According to PET-OMat-S (machine-learned potential), AuPd₂Sc₃Mg₃ (P-62m, No. 189) has a mean atomic volume of 20 Å^3/atom.
At the HSE06 level, Mo substituting for Ta in TaAlMg₄O₈ (F-43m, No. 216) (1 in 4) shows a calculated widest DOS gap near the Fermi level EF of 2.184 eV, a calculated energy gap between occupied and unoccupied states of 1.878 eV, a total magnetic moment per cell of 1 μ_B and a maximum atom-resolved spin moment of 0.800 μ_B.
Experimentally, CaS2C2O6F6 (R-3) has a = 5.605 Å (synchrotron X-ray powder diffraction). At the HSE06+D3 level, CaS₂C₂O₆F₆ (R-3, No. 148) shows an a-axis lattice constant of 5.444 Å, a unit cell dimension c of 31.11 Å, a volumetric mass density of 2.110 g/cm³, a ⟨dNN⟩ of 1.440 Å and an average layer-to-layer distance of 10.37 Å.
According to PET-OMat-S (machine-learned potential), a neutral Nb monovacancy (next to 3 Nb and 5 Ru) in RuNb₂ (P-3m1, No. 164) (54-atom cell, Ru-rich) has a defect formation enthalpy ΔHf of 2.4 eV.
At the PBEsol level, a sheet of CdCl2-type cobaltous chloride (R-3m, No. 166) (1 layer) shows a maximum atom-resolved spin moment of 2.517 μ_B.
At the optB88-vdW level, Sb substituting for Ir (site 1 of 2) in Ir2Si (Pnma) (1 in 16) (remark: doubtful: it includes the strain energy of another functional's geometry) shows a substitutional energy of 2.8 eV.
At the MS-PBEl level, Hg substituting for Tl (9-fold site) in GdTl9Te6 (I4/m) (1 in 18) (remark: doubtful: it includes the strain energy of another functional's geometry) shows a substitutional energy of 0.7 eV.
At the r2SCAN level, neutral antisite Ag on the Cu sublattice in Sn₂Cu₂AgNi₃ (P-4m2, No. 115) (32-atom cell) shows a mean radial displacement of the defect's first coordination shell (positive outward) of 0.054 Å and a largest host-atom relaxation distance of 0.075 Å.
According to HSE06, a (001) film of AgPt₅Mg₆ (about 14 Å thick ({101} on the underlying tetragonal axes)) has a calculated band gap of 0.0 eV.
At the PBEsol level, AuMgP (P3m1, No. 156) shows a mean atomic volume of 20 Å^3/atom.
At the HSE06 level, a (11-20) film of Sn₄CuCo (about 9 Å thick ({110} on the underlying cubic axes), with Al for the outermost Sn) shows a WF of 4.3 eV.
According to MACE-MPA-0 (machine-learned potential), Ni5Sn (Cmmm) has an arithmetic mean of the Voigt and Reuss shear moduli of 72.76 GPa, an E_VRH of 191.3 GPa, a Poisson's ratio (Voigt–Reuss–Hill average) of 0.315, a speed of sound (longitudinal, polycrystalline) of 5.378 km s⁻¹, an isotropic aggregate VS of 2.796 km s⁻¹ and a Debye temperature ΘD from the average sound velocity of 404.0 K.
At the r2SCAN level, Fr2AgSbCl6 (Fm-3m) shows an a-axis lattice constant of 10.76 Å.
According to PET-OMat-S (machine-learned potential), PtSbSe (P3m1) has an E_form of -0.4 eV atom⁻¹.
At the PET-OMat-S (machine-learned potential) level, a neutral Se interstitial in ordered PtS₀.₂₅Se₁.₂₅Te₀.₅ (P1, No. 1) (24-atom cell, from the pure elements) (remark: doubtful: it includes the strain energy of another functional's geometry) shows a defect formation enthalpy ΔHf of 2.3 eV.
According to r2SCAN, MgCd3SeTe3 (Pm) has a mean atomic volume of 33 Å^3/atom.
According to r2SCAN+D3(BJ), a neutral Hf monovacancy (next to 6 Se) in ordered HfSe₁.₅Te₀.₅ (Cm, No. 8) (36-atom cell, from the pure elements) has a defect formation enthalpy ΔHf of 6.9 eV.
Experimentally, undoped ZnAs2 (P21/c) has a band gap of 0.92 eV. According to HSE06, Au substituting for Zn (site 1 of 2) in ZnAs2 (P21/c) (1 in 16) has a calculated widest DOS gap near the Fermi level EF of 0.488 eV and a calculated energy gap between occupied and unoccupied states of 0.000 eV.
At the r2SCAN+SOC level, La substituting for Ca in Cu₂CaSr₂ (P4/mbm, No. 127) (1 in 6) shows a density of electronic states g(E) within roughly 0.4 eV on either side of the Fermi level of 0.673 states/eV per atom.
At the LDA level, a (110) slab of AuSb (Fm-3m, No. 225) (10.0 Å film) (remark: doubtful: it includes the strain energy of another functional's geometry) shows a surface formation energy of 0.9 J m⁻².
At the MACE-MPA-0 (machine-learned potential) level, ordered ZnAl₀.₂₅In₀.₇₅NO (P1, No. 1) shows a bulk elastic modulus of 110 GPa.
At the PBEsol+DMFT level, Ge substituting for O in scheelite-type LuVO4 (I41/a) (1 in 16) shows a largest screened d-shell local moment in the paramagnetic phase of 1.948 μ_B and a largest instantaneous d-shell magnetic moment of 2.205 μ_B.
At the PBEsol level, CdZn3STe3 (Cm) shows a mean atomic volume of 27 Å^3/atom.
According to vdW-DF3-opt1, neutral antisite Sn on the Ca sublattice in Sn₈CoCa₂ (P4/mmm, No. 123) (33-atom cell, from the pure elements) (remark: doubtful: it includes the strain energy of another functional's geometry) has a defect formation enthalpy ΔHf of 2.2 eV.
According to PBEsol, a neutral Ca monovacancy in Ni₃Ca₂P₄ (P-4m2, No. 115) (36-atom cell, from the pure elements) has a defect formation enthalpy ΔHf of 3.8 eV.
At the LDA level, AlGa₃Ca (I4mm, No. 107) shows a density of electronic states g(E) within roughly 0.4 eV on either side of the Fermi level of 0.235 states/eV per atom.
At the WC level, BaSiS₃ (C2/m, No. 12) shows a mean atomic volume of 24 Å^3/atom.
According to HSE06, ordered CuGa₀.₇₅Al₀.₂₅O₂ (P2/m, No. 10) has a calculated widest DOS gap near the Fermi level EF of 2.671 eV and a calculated energy gap between occupied and unoccupied states of 2.671 eV.
At the LDA level, a neutral Mg interstitial in ScY₂Mg (P4mm, No. 99) (32-atom cell) shows a density of electronic states g(E) within roughly 0.4 eV on either side of the Fermi level of 1.371 states/eV per atom.
According to HISS, BiSnAu₃Sb (Cmcm, No. 63) has a calculated band gap of 0.0 eV.
At the PBEsol+DMFT level, a (10-10) slab of Sn₂AuCo₃ (P-3m1, No. 164) (11.2 Å film) shows a largest screened d-shell local moment in the paramagnetic phase of 1.256 μ_B, a largest instantaneous d-shell magnetic moment of 1.712 μ_B and a quasi-particle mass in units of the bare band mass of 2.642.
According to PBEsol, a (10-10) slab of Zn₂Ni₂Ge (P-3m1, No. 164) (3.4 Å film) has a density of electronic states g(E) within roughly 0.2 eV on either side of the Fermi level of 0.559 states/eV per atom.